Calculated properties

Compound	Space group	System	Method	Remark	Result	measured
wurtzite indium mononitride	P63mc, no. 186	+1.12% [1-100]/[11-20] shear strain	GFN1-xTB (tight binding)	-	ΔE vs. the undeformed cell 0.210 meV per atom; shearing stress (τ) 0.342 GPa	-
Co2PtGeSi2	Amm2, no. 38	-	r2SCAN	-	enthalpy of formation -0.23 eV per atom	-
Pt3CoZr4Ge4	Pm, no. 6	-	AM05	-	near-Fermi-level density of states (DOS, window half-width ≈ 0.4 eV) 0.527 states/eV per atom	-
Ta2HfN	Cmc21, no. 36	-	AM05	-	near-Fermi-level density of states (DOS, window half-width ≈ 0.2 eV) 0.592 states/eV per atom	-
PbZn2Se4	I-4, no. 82	-	mBJ	-	hole conductivity effective mass (directional harmonic mean) 0.310 mₑ	-
GaZn2Ni	P63/mmc, no. 194	-	PET-OMat-S (machine-learned potential)	-	shear modulus (VRH average) 50.78 GPa; VRH-averaged elastic modulus E 131.1 GPa; C11 192.2 GPa; C12 89.87 GPa; C13 48.91 GPa; C33 183.6 GPa	-
SnSeTe	-	isolated sheet, isotropic in-plane strain of +2%	HSE06	-	VBM depth below vacuum 6.02 eV	-
Rb2K2CdBi2	R-3m	-1% biaxial strain in the (10-10) plane	SevenNet-l3i5 (machine-learned potential)	-	ΔE vs. the undeformed cell 0.553 meV per atom; direction-averaged in-plane stress σ_ip (positive for tension) -0.175 GPa	-
Pd3Se4	C2/m, no. 12	-1.5% uniaxial strain parallel to [100]	HSE06	-	volume per atom 19.3 Å³/atom	-
C6H8Br4Hg2N2	P-1, no. 2	constrained to the C6H8Cl4Hg2N2 lattice	r2SCAN+D3(BJ)	-	effective mass of electrons 1.06 mₑ	-
PdCo6	C2/m	-	PBEsol+DMFT	-	theoretical band-gap energy 0.00 eV	-
VRb3CO8	Cm, no. 8	-	HSE06	-	volume per atom 17.1 Å³/atom	-
sodium metagallate (NaGaO2)	P63/mmc, no. 194	-	MACE-MPA-0 (machine-learned potential)	-	frequency of the lowest Γ-point optical mode (negative values denote imaginary frequencies) -128.3 cm⁻¹	-
SrGe2Te3	P-3m1, no. 164	-	PBEsol	-	C13 35.80 GPa; C33 82.44 GPa; C44 48.28 GPa; VRH Poisson's ratio 0.225; v_L (polycrystal) 3.944 km s⁻¹; polycrystalline transverse sound velocity 2.349 km s⁻¹	-
Pb2KCsAs2	P3m1, no. 156	-	r2SCAN	-	θ_D^el 154.0 K	-
Al2CuCo3	P3m1, no. 156	pressurized to 3 GPa	PBEsol+DMFT	-	largest persistent d-electron local moment in the paramagnet 0.531 μB; highest instantaneous on-site magnetic moment of the d electrons 1.508 μB; quasiparticle mass enhancement 1.804	-
Pt2HfSe3Te3	P3m1, no. 156	-	OFR2	-	near-Fermi-level density of states (DOS, window half-width ≈ 0.2 eV) 0.257 states/eV per atom	-
Cd2SrAs2	P-3m1, no. 164	+0.8% uniaxial strain parallel to [0001]	PBEsol	-	ΔE vs. the undeformed cell 0.257 meV per atom; uniaxial stress σ (positive in tension) 0.576 GPa	-
LiAlS2	R3m	-	PET-MAD-S 1.6 (machine-learned potential)	-	incompressibility 65 GPa	-
HfAg3Br7	Cm, no. 8	-	LDA	doubtful: it includes the strain energy of another functional's geometry	enthalpy of formation -0.97 eV per atom	-
α-perfluoromethane	C2/c, no. 15	under biaxial strain of +0.5% in the (001) plane	GW (G0W0@r2SCAN)	-	theoretical direct gap E_g,dir 14.67 eV	-
copper selenophosphate (Cu3PSe4)	Pmn21, no. 31	-	PBE0	-	theoretical band-gap energy 1.96 eV	optical gap 1.4 eV (at room temperature, by diffuse reflectance, on a powder)
NbCu3S3Se	R3m, no. 160	-	HSE06	-	unit-cell edge length a 7.992 Å; c-axis lattice parameter 9.517 Å; crystallographic density D_x 4.341 g/cm^3; mean nearest-neighbour distance 2.330 Å	-
ZnCdMg2Te4	Cm, no. 8	-1.5% uniaxial strain parallel to [001]	GW (G0W0@PBEsol)	-	theoretical band-gap energy 2.27 eV	-
NiCo2W	P4/mmm, no. 123	-1.2% uniaxial strain parallel to [001]	BEEF-vdW	doubtful: the average over energy may be far from the value at the Fermi level itself, and can even change the other way	near-Fermi-level density of states (DOS, window half-width ≈ 0.2 eV) 0.564 states/eV per atom	-
TaLuSe4	P2/c, no. 13	pressurized to 1 GPa	HSE06	-	theoretical band-gap energy 1.14 eV	-
In3Al2Sb5	R3m	-	PBEsol	-	median energy of optical transitions 2.949 eV	-
GaHg2AgTe4	I-4, no. 82	-	TASK	-	hole conductivity effective mass (directional harmonic mean) 0.091 mₑ	-
Cr2SrKRbO8	R3m, no. 160	+4.5% biaxial strain in (0001), no Poisson relaxation	PBEsol	-	effective mass of electrons 2.86 mₑ	-
AgFeSnSe4	Imma	+1% biaxial strain in the (001) plane	PBEsol	-	near-Fermi-level density of states (DOS, window half-width ≈ 0.4 eV) 0.633 states/eV per atom; spin polarization near the Fermi level -48.07 %; maximum atom-resolved spin moment 0.900 μB; ΔE vs. the undeformed cell 0.957 meV per atom; direction-averaged in-plane stress σ_ip (positive for tension) 0.753 GPa	-
InCo2FeN	P4/mmm, no. 123	-	HSE06	doubtful	C44 82.67 GPa; VRH Poisson's ratio 0.282; v_L (polycrystal) 5.972 km s⁻¹; polycrystalline transverse sound velocity 3.288 km s⁻¹; θ_D^el 483.1 K	-
C5FeO5	C2/c	at 6 GPa	M06-SX	-	theoretical direct gap E_g,dir 5.089 eV	-